Computed values

formula	symmetry	case	method	remark	result	lab value
GeN₂OSi	P2₁	Sb at the Ge position, 1 out of 6	GGA-PBEsol	-	total spin magnetic moment of the cell 1 μB; maximum site-projected spin moment 0.436 μB	-
alpha-aluminum trihydride(11-20)	-	film thickness 6.6 Å	GGA-PBE	-	E_vac − E_VBM 6.28 eV	-
Nb2VCN2	I4/mmm	-	LDA (VWN)	-	average DOS within approximately ±0.4 eV of the Fermi level 0.556 states/eV per atom	-
Cs2SnBr2I4	Imm2	(110) surface, 6.9 Å film	HSE06@PBE	-	electron affinity (EA) 4.77 eV	-
S₃TaTl	Pnma	-	r²SCAN	-	unit-cell edge length a 9.322 angstrom; unit-cell parameter b 3.524 angstrom; unit cell dimension c 14.46 angstrom; D_calc 6.731 g/cm3; ⟨dNN⟩ 2.511 angstrom; minimum interatomic distance 2.241 angstrom	a = 9.228, b = 3.503, c = 14.209 Å (diffraction, on the paper's own axes)
Cd4TeSe3	P-43m	-	GGA-PBEsol	-	D_calc 5.694 g/cm3; ⟨dNN⟩ 2.667 angstrom; unit-cell edge length a 6.192 angstrom; average distance from Te to its 4 nearest neighbors 2.773 angstrom; average distance from Se to its 4 nearest neighbors 2.652 angstrom	-
CsMnSb	P4/nmm	Sn at the Sb position, 1 out of 8	DFT-LDA	doubtful	total spin magnetic moment of the cell 0.007 μB; maximum site-projected spin moment 3.541 μB	-
IrNiSi₂(010)	Pmc2₁	film thickness 11.9 Å	GGA-PBE	-	γ_surf 2.59 J m⁻²	-
CaLiN	Pnma	-	PBEsol+D3	-	calculated Eg 1.38 eV	-
wurtzite SiGe	P63mc	(10-10) surface, 16.9 Å film, hydrogen-capped	GGA-PBEsol	-	surface formation energy with respect to the bulk and H₂ molecules 0.287 J m⁻²	-
MoO₈V₂	-	Sn at the vanadium position (site 2 of 2) in a sheet, 1 out of 6	GGA-PBE	-	energy of substitution 5.65 eV	-
platinum disulphide	P-3m1	2D slab, 2L	PBE+D3(BJ)	-	cleavage energy 0.61 J m⁻²	-
GeSi2O6	C222	-	GGA-PBE	-	me* 0.55 m_e	-
Pb6SeS5	C2/m	-	PET-OMat-S (machine-learned potential)	without LO-TO splitting	ω_max(Γ) 212 cm⁻¹	-
BrClLi₂(110)	P4/mmm	film thickness 5.3 Å	TPSS	-	E_vac − E_VBM 7.06 eV	-
SSeW	P-3m1	2D slab, 2L	PBE+D3(BJ)	-	hole eff. mass (directional harmonic avg.) 1.255 m_e	-
lead zirconate titanate 50/50	I4mm	-	GGA-PBEsol	-	D_calc 8.090 g/cm3; ⟨dNN⟩ 2.051 angstrom; unit-cell edge length a 5.669 angstrom; unit cell dimension c 8.296 angstrom; average distance from Ti to its 5 nearest neighbors 1.938 angstrom; average distance from Zr to its 5 nearest neighbors 2.058 angstrom	-
MgO₃Zn₂	R3	neutral vacancy on the Mg sublattice (site 1 of 2), supercell of 24 atoms	DFT-LDA	doubtful: the moment doesn't fit the electron count, so bands are partly filled on this k-mesh	calculated largest Eg near the Fermi energy 1.527 eV; calculated gap between the highest occupied and lowest unoccupied levels 0.000 eV	MgO3Zn2 (alloy, P63mc): band gap 3.99 eV (film, optical transmission)
BiSbSe₂Te	C2/m	-	PBE+D3(BJ)	doubtful: the gap is so narrow that the bands may be inverted	hole eff. mass (directional harmonic avg.) 0.112 m_e	-
InSbTe₃	R3m	2D slab, 1 ML	PBE+D3(BJ)	-	⟨dNN⟩ 2.967 angstrom; height difference Δz between the highest and lowest atoms 7.123 angstrom; unit-cell edge length a 4.237 angstrom	-
Ta2AsP	Amm2	-	GGA-PBE	doubtful: it includes the strain energy of another functional's geometry	formation enthalpy -0.65 eV atom⁻¹	-
Ni₂ScSi₂(100)	I4/mmm	film thickness 7.6 Å	GGA-PBE	-	average DOS within approximately ±0.2 eV of the Fermi level 0.720 states/eV per atom	-
MoP₂Zr(11-20)	P-6m2	film thickness 9.9 Å	GGA-PBE	-	average DOS within approximately ±0.2 eV of the Fermi level 0.623 states/eV per atom	-
C₃PbSn₂	P3m1	In at the Sn position (site 2 of 2), 1 out of 8	WC	doubtful	total spin magnetic moment of the cell 0.201 μB; maximum site-projected spin moment 0.023 μB	-